Calculated properties

Y3Pt4 intermetallic (R-3, No. 148), point defect Ag_Pt (site 1 of 3), 1 in 16 by DFT (r2SCAN) => electronic density of states near the Fermi level (within about 0.4 eV) 0.442 states/eV per atom
AlSb (F-43m), (110) surface, 6.6 Å film by SCAN => surface energy σ 0.72 J/m²
As3 Nb2 P1 (Cm, No. 8) by PET-OMAD-S (machine-learned potential) => V/N 17.3 Å³/atom
MoIr3 intermetallic (Pm-3m, No. 221), (111) surface, 8.9 Å film by LDA (VWN) => electronic density of states near the Fermi level (within about 0.2 eV) 0.714 states/eV per atom
zirconium tin sulfide ZrSnS4 (P2/m, No. 10), point defect Se_S (next to 2 Sn and 1 Zr), 1 in 16 by PBE+D3(BJ) => lattice constant a 5.787 Å, lattice parameter b 3.648 Å, lattice constant c 6.423 Å, avg. dopant–NN distance (3 neighbors) 2.706 Å, lattice volume change on a per-atom basis 1.063 %
Bi1 Sc3 Se2 Te4, nanosheet by DFT-PBE (remark: doubtful) => E_vac − E_CBM 4.97 eV
wurtzite gallium monoarsenide by DFT (r2SCAN) => calculated maximum gap around the Fermi energy 0.922 eV, calculated HOMO-LUMO gap 0.922 eV [measured: GaAs (phase not stated): band gap = 1.43 eV (near room temperature)]
CuPt-ordered InGaP2, (11-20) surface, 4.0 Å film by DFT (r2SCAN) => E_vac − E_CBM 3.58 eV
Ir2RhAl3 (P-3m1) by DFT-PBE => V/N 13.7 Å³/atom
Lu2Si2O7 (C2/m), (110) surface, 5.3 Å film by DFT-PBE (remark: doubtful: it includes the strain energy of another functional's geometry) => surface energy σ 1.06 J/m²
quartz-type germanium(IV) oxide, point defect V_Ge^0, 27-atom cell by DFT-PBEsol (remark: doubtful) => calculated maximum gap around the Fermi energy 1.640 eV [measured: undoped GeO2 (hexagonal, quartz type, P3121): band gap = 6.6 eV]
MgYAg intermetallic (P31m, No. 157), point defect V_Y^0, 27-atom cell by r²SCAN+D3(BJ)-ATM => electronic density of states near the Fermi level (within about 0.4 eV) 0.784 states/eV per atom
double perovskite Ba2ScTaO6 by SevenNet-l3i5 (machine-learned potential) => V/N 14.4 Å³/atom
tungsten zirconium selenide WZrSe4, nanosheet by hybrid DFT (HSE06) (remark: doubtful: this k-mesh is coarse for a metal) => workfunction 5.99 eV
Ba3P4 (Fdd2), (010) surface, 9.2 Å film by DFT-PBE => E_vac − E_CBM 2.16 eV
Al4P3As (Pm) by PBE0@PBE => calculated maximum gap around the Fermi energy 3.083 eV, calculated HOMO-LUMO gap 3.083 eV
wurtzite-derived zinc silicon nitride by DFT-PBEsol => density 4.906 g/cm3, mean nearest-neighbour distance 1.815 Å, lattice constant a 5.240 Å, lattice parameter b 6.241 Å, lattice constant c 5.029 Å, average distance from Si to its 4 nearest neighbors 1.751 Å [measured: a = 5.246, b = 6.28, c = 5.022 Å (powder XRD, on the paper's own axes)]
Ge1 O8 Si1 Ti2 (C2, No. 5), point defect V_O^0 (site 1 of 4), 24-atom cell by DFT (r2SCAN) => average nearest-neighbor outward relaxation at the defect site -0.283 Å, max. displacement of host atoms 0.737 Å
Cs3 F2 H1 (Immm, No. 71), (001) surface, 12.8 Å film by DFT (r2SCAN) (remark: doubtful) => calculated bandgap energy 2.99 eV
indium gallium antimonide InGa4Sb5 (R3m, No. 160), (11-20) surface, 6.7 Å film by DFT-PBE => E_vac − E_CBM 4.42 eV
S2 Se2 Sn1 Zr1 (Pm, No. 6) by MACE-MPA-0+D3(BJ) (machine-learned potential) => lowest Γ-point phonon frequency excluding acoustic modes (imaginary reported as negative) 57.83 cm-1
matlockite-type bismuth(III) oxyiodide, nanosheet, 1 layer by rev-vdW-DF2 => directionally averaged hole effective mass (harmonic mean) 0.488 m0
Pb1 S1 Sn1 Te1 (Cm, No. 8), (010) surface, 4.4 Å film by DFT-PBE => valence band maximum below the vacuum level 4.71 eV
TiAs (titanium monoarsenide) (P63/mmc, No. 194), point defect Sn_As (site 2 of 2), 1 in 16 by DFT-PBE => lattice constant a 3.669 Å, lattice constant c 12.15 Å, avg. dopant–NN distance (6 neighbors) 2.793 Å, lattice volume change on a per-atom basis 1.381 %
Sc2O3 (scandium sesquioxide) (R3m, No. 160) by PW91 => calculated bandgap energy 2.98 eV [measured: Sc2O3 (cubic, Ia-3): band gap = 6.0 eV]
diamond cubic Si (Fd-3m), (111) surface, 15.8 Å film, hydrogen-capped by AM05 (remark: doubtful: it includes the strain energy of another functional's geometry) => E_surf with the bulk solid and H2 molecules as reference states 0.135 J/m²
hafnium titanium sulfide HfTiS4 (Pc, No. 7) by DFT-PBE => lattice constant a 6.032 Å, lattice parameter b 6.187 Å, lattice constant c 6.290 Å, density 5.088 g/cm3, mean nearest-neighbour distance 2.457 Å, β angle of the conventional unit cell 99.67 °
SnSiGe2 (P-4m2) by GFN1-xTB (tight binding) => Hill shear modulus 27.38 GPa, VRH Young's modulus 72.95 GPa, mixing enthalpy with respect to F-43m SiGe and F-43m SnGe -32.07 meV atom⁻¹, Hill-averaged Poisson ratio 0.332, polycrystalline longitudinal sound velocity 4.764 km s⁻¹, transverse sound velocity vt of the polycrystalline aggregate 2.387 km s⁻¹
Bi1 Mn1 Sb1 Te4 (R3m, No. 160), nanosheet, 2 layers by HSE03 => valence band maximum below the vacuum level 4.54 eV
Au2 Br5 I1 Rb2 (P1, No. 1) by PW91 (remark: doubtful: it includes the strain energy of another functional's geometry) => heat of formation -0.93 eV/atom
hcp rhenium (P63/mmc, No. 194), point defect Mo_Re, 1 in 36 by DFT-PBEsol => substitution energy E_sub 0.52 eV
Se5 Te3 (Pm-3m, No. 221) by DFT-PBEsol => bulk modulus B0 71 GPa